BLYP+D3(BJ) gives ferroelectric NaNO2 (+1.6% uniaxial strain along [001]) a volume of 13.0 Å³/atom. When unstrained NaNO2 (Imm2) is measured, the volume is 13.00 Å³/atom (30 K, diffraction).
SevenNet-l3i5 (machine-learned potential) predicts that A15 GaV3 has a volume of 13.7 Å³/atom.
SevenNet-l3i5 (machine-learned potential) gives α-Ti in P6_3/mmc, #194 a volume of 17.4 Å³/atom. Measurements on Ti (P63/mmc) find a volume of 17.66 Å³/atom (diffraction).
r2SCAN gives MgCu2La2 in P4/mbm, #127 a volume of 24.7 Å³/atom. Experimentally, MgCu2La2 (P4/mbm) has a volume of 24.86 Å³/atom (diffraction).
SevenNet-l3i5 (machine-learned potential) gives Zn3La2Sb4 in P-43m, #215 (at 1 GPa) a volume of 35.6 Å³/atom.
SevenNet-0 (machine-learned potential) predicts that In2PdCuAg4 in Pmm2, #25 has a volume of 17.7 Å³/atom.
GFN1-xTB (tight binding) gives anti-CdI2-type Ti2O (+1% biaxial strain in the (0001) plane) a volume of 12.7 Å³/atom.
PBEsol gives ZnMgSi2O6 in R3, #146 a volume of 8.9 Å³/atom.